Computed values

GGA-PBEsol run on orthorhombic InAl6Sb5As2 (Imm2) finished: formation energy from the elements = -0.16 eV/atom
GGA-PBEsol run on cubic Ru7Ni (Im-3m) finished: formation energy from the elements = 0.60 eV/atom
GGA-PBE run on rhombohedral Nb2Si3C5 (R3m) finished: formation energy from the elements = -0.02 eV/atom
r²SCAN run on monoclinic ZrSi3O8 (C2/m) (remark: doubtful: it includes the strain energy of another functional's geometry) finished: formation energy from the elements = -2.97 eV/atom
PBEsol+SOC run on trigonal Sn3Ge3Si2 (P3m1) (remark: doubtful: it includes the strain energy of another functional's geometry) finished: formation energy from the elements = 0.10 eV/atom
PBE+D3 run on monoclinic Pb3C2Ge (Cm) finished: formation energy from the elements = 1.20 eV/atom
optB88-vdW run on Ge3Sn3N8 (Imm2) finished: formation energy from the elements = 0.02 eV/atom
PBE+U run on triclinic Cr3Te2O10 (P-1) finished: formation energy from the elements = -1.76 eV/atom
MACE-MPA-0 (machine-learned potential) run on BaSrIrO4 (I4mm) finished: formation energy from the elements = -2.03 eV/atom
PET-OMat-S (machine-learned potential) run on cubic Mg3Ni3As4 (P-43m) finished: formation energy from the elements = -0.27 eV/atom
DFT-LDA run on orthorhombic silicon(IV) selenide (Ibam) (remark: doubtful: it relaxed to a cell whose proportions differ from the given one's by over 8%) finished: formation energy from the elements = -0.37 eV/atom [expt.: formation enthalpy = -180 kJ/mol (298 K, thermochemical tables)]
GGA-PBE run on tetragonal Fe9PtNi2 (P4/mmm) finished: formation energy from the elements = -0.04 eV/atom
DFT-LDA run on orthorhombic Ag2InGaTe4 (Ama2) finished: formation energy from the elements = -0.16 eV/atom
PET-OMat-S (machine-learned potential) run on hexagonal RhPb (P63/mmc) finished: formation energy from the elements = -0.05 eV/atom [expt.: RhPb (P6/mmm): formation enthalpy = -33 kJ/mol (high-temperature direct synthesis calorimetry)]
DFT-LDA run on Cs2NiAsI (Ima2) finished: formation energy from the elements = -0.62 eV/atom
r²SCAN run on SnSiO4 (Cmmm) finished: formation energy from the elements = -2.27 eV/atom
r²SCAN run on trigonal MnZnSe2 (P-3m1) (remark: doubtful: it includes the strain energy of another functional's geometry) finished: formation energy from the elements = -0.70 eV/atom
GGA-PBE run on PtSeTe (P3m1) (remark: doubtful: it includes the strain energy of another functional's geometry) finished: formation energy from the elements = -0.36 eV/atom
PET-OMAD-S (machine-learned potential) run on tetragonal GeTi2SnS6 (P4/mmm) finished: formation energy from the elements = -0.58 eV/atom
PW91 run on hexagonal HfZrRe2Si2 (P-62m) (remark: doubtful: it includes the strain energy of another functional's geometry) finished: formation energy from the elements = -0.76 eV/atom
SevenNet-l3i5 (machine-learned potential) run on trigonal CdZnO2 (P3m1) finished: formation energy from the elements = -1.18 eV/atom
DFT-LDA run on MnPTe3, sheet finished: formation energy from the elements = 0.10 eV/atom
GGA-PBEsol run on tetragonal BaCaHf2O6 (P4/mmm) finished: formation energy from the elements = -3.33 eV/atom
PET-MAD-S 1.6 (machine-learned potential) run on monoclinic Ti2HfCN2 (C2/m) finished: formation energy from the elements = -1.71 eV/atom